Computed values

TiMo3Si2C6 in No. 156, under uniaxial strain of +0.75% in the [0001] direction
functional: PBEsol
cell volume per atom: 11.9 Å^3/atom

CdI2-type SiS2 in No. 164, under uniaxial strain of +0.5% in the [11-20] direction
functional: rev-vdW-DF2
theoretical minimum direct band gap: 1.921 eV

Cd4HgTe5 in No. 160
functional: BEEF-vdW
remark: doubtful: the gap is so narrow that the bands may be crossed or inverted
theoretical minimum direct band gap: 0.110 eV
experimental value: Cd4HgTe5 (alloy, F-43m): band gap 1.05 eV (300 K, optical transmission)

Li3CeBi2 in No. 164, -1.5% biaxial strain parallel to (10-10)
functional: PET-OMat-S (machine-learned potential)
total energy per atom referenced to zero strain: 2.571 meV/atom
average in-plane stress (tensile positive): -1.142 GPa